When hexagonal TiIrPt (P6₃/mmc, no. 194) is calculated with MACE-MPA-0 (machine-learned potential), the bulk modulus is 252 GPa.
We ran PBEsol on HfIrRh2 (P4/mmm) and found that its DOS near E_F (about ±0.4 eV) is 0.850 states/eV per atom.
We ran HISS on tetragonal NbAl₂W₁₂ (I4/m, no. 87) and found that its average volume per atom is 16 A^3/atom.
We ran HSE03 on a tetragonal WMo₂O₆(100) slab (P4₂/mnm, no. 136) (7.4 Å film) and found that its computed VBM–CBM gap is 0.0 eV.
Measurements on BaCu2O2 (I41/amd) find a = 5.722, c = 10.064 Å (diffraction). We ran HSE06 on tetragonal BaCu₂O₂ (I4₁/amd, no. 141) and found that its unit-cell parameter a is 5.753 Å, its crystal density is 5.908 g/cm3, its mean nearest-neighbor separation is 1.998 Å and its average distance between Ba and its 6 nearest neighbours is 2.795 Å.
When the (11-20) surface of ScZr2Rh4Zn (R-3m) (4.5 Å film) is calculated with PBEsol, the specific surface energy is 1.7 J m-2.
When neutral Ga on the As site (GaAs) (site 4 of 7) in triclinic In₇GaPAs₇ (P1, no. 1) (32-atom cell) is calculated with TASK, the computed gap between the highest occupied and lowest unoccupied levels is 0.000 eV.
When In4GaTe3Se2 (R3m) is calculated with HSE06 (remark: doubtful), the DOS near E_F (about ±0.2 eV) is 0.331 states/eV per atom.
When a neutral vacant N site (Va_N) (site 1 of 3) in triclinic VS₂N₃Br₂ (P1̄, no. 2) (32-atom cell) is calculated with DD-r²SCANH, the net spin magnetisation per cell is 1 μ_B and the largest local spin magnetic moment μ_spin is 1.075 μ_B.
We ran r2SCAN on a monoclinic double perovskite Sr₂ScNbO₆(010) slab (5.7 Å film) and found that its EA is 1.5 eV.
When monoclinic La₃Pt₂Ge₄ (C2/m, no. 12) is calculated with LDA (remark: doubtful: it includes the strain energy of another functional's geometry), the ΔH_f is -1.0 eV/atom.
When neutral interstitial Mn (Mnᵢ) in tetragonal MnAu₅Cu (P4/mmm, no. 123) (28-atom cell, from the pure elements) is calculated with PBEsol, the defect formation energy is 0.1 eV.
We ran BEEF-vdW on a trigonal CaMg₅P₄(112̄0) slab (P3̄m1, no. 164) (6.3 Å film) and found that its ionization potential is 4.8 eV.
We ran r2SCAN on Pd at the Ni position (PdNi) (next to 8 Cu and 2 Ni) in triclinic YNi₃Cu₉ (P1̄, no. 2) (1 in 6) and found that its DOS near E_F (about ±0.4 eV) is 0.476 states/eV per atom.
We ran r2SCAN on a neutral vacant N site (VN) (next to 1 Nb and 3 Ta) in trigonal Ta₃NbC₂N₂ (P3m1, no. 156) (32-atom cell) and found that its DOS near E_F (about ±0.4 eV) is 0.445 states/eV per atom.
When an orthorhombic VNiGe(110) slab (Pnma, no. 62) (4.6 Å film) is calculated with PET-MAD-S 1.6 (machine-learned potential), the specific surface energy is 1.8 J m-2.
When rhombohedral InAl₄AsSb₄ (R3m, no. 160) is calculated with r2SCAN, the ΔH_f is -0.3 eV/atom.
When Sb at the Si position (SbSi) in K2NiF4-type Ca₂SiO₄ (1 in 5) is calculated with r²SCAN+D3(BJ), the net spin magnetisation per cell is 1 μ_B and the largest local spin magnetic moment μ_spin is 0.224 μ_B.
When Ge at the O position (Ge_O) in zircon-type ScVO₄ (I4₁/amd, no. 141) (1 in 24) is calculated with r2SCAN, the length of lattice vector c is 6.485 Å, the average distance from the dopant atom to the nearest neighboring atom is 1.938 Å and the atomic volume change ΔΩ/Ω_0 is 4.865 %.
We ran PBEsol on a monoclinic Ta₄Nb₂C₅(110) slab (C2/m, no. 12) (4.5 Å film) and found that its DOS near E_F (about ±0.2 eV) is 0.758 states/eV per atom.
When Rh at the Sr position (RhSr) in tetragonal SrMoO₄ (1 in 4) is calculated with PBEsol, the computed gap between the highest occupied and lowest unoccupied levels is 0.780 eV.
We ran r2SCAN on tetragonal WAs (I4₁md, no. 109) and found that its ΔH_f is 0.1 eV/atom.
When a hexagonal Mg₄PtPdGe₂(112̄0) slab (P6̄m2, no. 187) (8.8 Å film) is calculated with HSE06, the computed VBM–CBM gap is 0.0 eV.
We ran MACE-MPA-0 (machine-learned potential) on K2NaBP2 (C2/m) and found that its bulk modulus is 22 GPa.
We ran PBEsol on a tetragonal Ti₂RuNiSb₂(110) slab (I4̄2d, no. 122) (6.3 Å film) and found that its specific surface energy is 1.8 J m-2.
When a tetragonal CaMnIrGe₂(100) slab (I4̄m2, no. 119) (6.0 Å film) is calculated with HISS, the DOS near E_F (about ±0.2 eV) is 0.290 states/eV per atom, the near-E_F spin polarization is 10.26 % and the largest local spin magnetic moment μ_spin is 4.185 μ_B.
We ran HSE06 on a neutral O interstitial (Oᵢ) in tetragonal Zn₄S₃Te (P4̄m2, no. 115) (32-atom cell, from the pure elements) (remark: doubtful: it includes the strain energy of another functional's geometry) and found that its defect formation energy is 0.0 eV.
When monoclinic PtPdTe₄ (C2/m, no. 12) is calculated with r2SCAN, the DOS near E_F (about ±0.4 eV) is 0.412 states/eV per atom.
When orthorhombic In₂TeS (Pmn2₁, no. 31) is calculated with HSE06, the computed maximum gap around the Fermi energy is 1.163 eV and the computed gap between the highest occupied and lowest unoccupied levels is 1.163 eV.
In experiments on FeSi2 (Cmce), a = 9.877, b = 7.814, c = 7.83 Å (beta, orthorhombic, Cmce setting, powder XRD, on the paper's own axes). We ran r2SCAN on orthorhombic FeSi₂ and found that its unit-cell parameter a is 9.819 Å, its lattice parameter b is 7.703 Å and its length of lattice vector c is 7.754 Å.
We ran PBEsol on rhombohedral YNiCuZn (R3m, no. 160) and found that its single-crystal elastic constant C13 is 56.54 GPa, its single-crystal elastic constant C33 is 115.8 GPa, its single-crystal elastic constant C44 is 31.51 GPa, its Poisson's ratio (Voigt–Reuss–Hill average) is 0.315, its longitudinal sound velocity v_l (polycrystalline) is 4.577 km s⁻¹ and its speed of sound (shear waves, polycrystal) is 2.378 km s⁻¹.
When monoclinic Ba₂AlSnAs (P2₁/m, no. 11) is calculated with MACE-MPA-0 (machine-learned potential), the bulk modulus is 24 GPa.